According to r2SCAN, tetragonal Fe4RhCo3 (P4/mmm) has a magnetic moment of 2.36 μB per atom. At the WC level, tetragonal PdCo2Ni (P4/mmm) (remark: doubtful) shows a magnetic moment of 1.15 μB per atom. According to r2SCAN, trigonal KErH2 (P-3m1) (in the unit cell of KLaH2) has a magnetic moment of 0.75 μB per atom. At the PBE level, rhombohedral MnCo3 (R-3m) ((0001) in-plane biaxial strain of -1.5%) shows a magnetic moment of 1.97 μB per atom. In experiments on unstrained Co0.75Mn0.25 (alloy, Fm-3m), the saturation moment per atom is 0.5 μB (magnetisation). According to PBEsol, wolframite-type NiWO4 (uniaxial ε_[001] = -3.6%, ε_⊥ = 0) has a magnetic moment of 0.33 μB per atom. According to PBE, monoclinic RuCo5Ni (Cm) (+1.2% uniaxial deformation along [010]) has a magnetic moment of 1.24 μB per atom. At the PBEsol level, tetragonal Mn2Fe2CoNi3 (P4mm) (remark: doubtful) shows a magnetic moment of 1.01 μB per atom. According to r2SCAN, KMnCrF6 (Imma) has a magnetic moment of 0.89 μB per atom. At the HSE06 level, monoclinic Sn7CuO8 (Cm) shows a magnetic moment of 0.06 μB per atom. According to BLYP, hexagonal NbMoCo6 (P-6m2) (-3.6% uniaxial deformation along [11-20]) has a magnetic moment of 0.20 μB per atom. According to revTPSS, rhombohedral ordered NdAl0.5Ga0.5O3 (R-3) has a magnetic moment of 0.60 μB per atom. According to PBE, Sc2RuAlO6 (I4/m) has a magnetic moment of 0.10 μB per atom. At the r2SCAN level, TlMn6VO12 (C2/m) shows a magnetic moment of 1.15 μB per atom. At the r²SCAN+rVV10 level, fct PtFe shows a magnetic moment of 1.77 μB per atom. When it is measured, the net moment is 1.7 μB/atom. According to LDA, tetragonal PbVO3 (alternating spin-up and spin-down (110) planes) has a magnetic moment of 0.00 μB per atom. At the PBE level, monoclinic FeNi2ZnAl2 (Pm) (uniaxial ε_[001] = +2%, ε_⊥ = 0) shows a magnetic moment of 0.06 μB per atom.